PtWTe4 (P-3m1, no. 164), same cell size and shape as CrPtTe4
functional: SCAN
theoretical band gap: 0.00 eV

InGaP2 (P3m1)
functional: DFT-LDA
ΔH_f: -0.27 eV atom⁻¹

SnHfCs4Cl12 (R-3m, no. 166), -3% biaxial strain parallel to (10-10)
functional: GGA-PBEsol
theoretical direct band gap: 2.857 eV

InScY2N4 (C2/m, no. 12), (100) biaxial strain, ε_∥ = +2%, ε_⊥ = 0
functional: DFT-LDA
E(ε) − E(0): 14.42 meV/atom
average in-plane normal stress (+ tensile, − compressive): 8.671 GPa

HfCaO2S (P4/mmm, no. 123), at a pressure of 3 GPa
functional: PBE0@PBE
theoretical direct band gap: 4.880 eV

β-Si3N4
functional: DFT-LDA
ΔH_f: -1.49 eV atom⁻¹
experiment: formation enthalpy -828 kJ/mol (powder, 298.15 K, fluorine combustion calorimetry)

CoMgO2 (R-3m, no. 166)
functional: PET-OMat-S (machine-learned potential)
stiffness matrix element C44: 95.40 GPa
Poisson's ratio (Voigt–Reuss–Hill average): 0.214
v_L (polycrystal): 7.542 km/s
v_t (polycrystal): 4.551 km/s
Debye temperature from elastic constants: 702.8 K

3C-SiC (F-43m), +2% biaxial strain in the (111) plane
functional: PBEsol+D3(BJ)
theoretical direct band gap: 4.325 eV
experiment: unstrained SiC (3C, F-43m): smallest direct gap 6.0 eV (298 K)

MnCdSe2 (P3m1, no. 156)
functional: GGA-PBE
remark: not the ground state
volume: 27.6 Å³ per atom

Ba2OBr2 (Cmmm, no. 65)
functional: r²SCAN
remark: doubtful
harmonic mean of the directional hole effective masses: 2.181 mₑ

rocksalt CsI, +1.5% biaxial strain parallel to (001)
functional: LAK
remark: without LO-TO splitting
ω_max(Γ): 73 cm⁻¹
experiment: unstrained CsI (Pm-3m): highest zone-centre phonon 63.71 cm⁻¹ (measured phonon dispersion)

Au3Co3Fe2 (P4mm, no. 99)
functional: GGA-PBEsol
ΔH_f: 0.12 eV atom⁻¹

LuCeMgGe2 (Cmmm, no. 65)
functional: GGA-PBE
average DOS within approximately ±0.2 eV of the Fermi level: 1.328 states/eV per atom
degree of spin polarisation around E_F: 64.80 %
maximum local spin moment: 0.472 μ_B

VN (P-6m2, no. 187), same cell size and shape as WN
functional: GGA-PBEsol
minimum optical phonon frequency ω_min at the Γ point (imaginary modes negative): 199.4 cm⁻¹

Sn2VLaO7 (Cmme, no. 67)
functional: PBE+U
maximum local spin moment: 1.880 μ_B

TaTiCSi (R3m, no. 160)
functional: MACE-MPA-0 (machine-learned potential)
volume: 13.5 Å³ per atom

LuSiGeNbO8 (I-4m2, no. 119), same cell size and shape as LaSiGeNbO8
functional: HSE06+D3(BJ)
theoretical direct band gap: 4.493 eV

CrZn2Ge2 (Imm2, no. 44)
functional: RPBE
magnetization M: 0.73 Bohr magnetons per atom

TiZr2Pb3O9 (Pm, no. 6), +2% biaxial strain parallel to (001)
functional: HSEsol
theoretical direct band gap: 4.019 eV

MnCoKO4 (Pmmn, no. 59)
functional: PBE+U
a: 5.779 Å
b-axis length: 12.70 Å
cell length c: 4.956 Å

Pt2SnSe6 (P-3m1, no. 164), uniaxially strained by -2.4% along [1-100]
functional: PBE+D3(BJ)
remark: doubtful
average DOS within approximately ±0.2 eV of the Fermi level: 0.152 states/eV per atom

TaSbO5 (I4mm, no. 107)
functional: r²SCAN
theoretical band gap: 2.52 eV

cubic MoZnSr2O6, uniaxially strained by +1% along [001]
functional: CHGNet 0.3.0+D3(BJ) (machine-learned potential)
volume: 12.8 Å³ per atom
experiment: unstrained MoZnSr2O6 (I4/m): volume 12.46 Å³/atom (diffraction)

CuRhLa2Sb4 (P-4m2, no. 115)
functional: SCAN
remark: doubtful: it includes the strain energy of another functional's geometry
ΔH_f: -0.86 eV atom⁻¹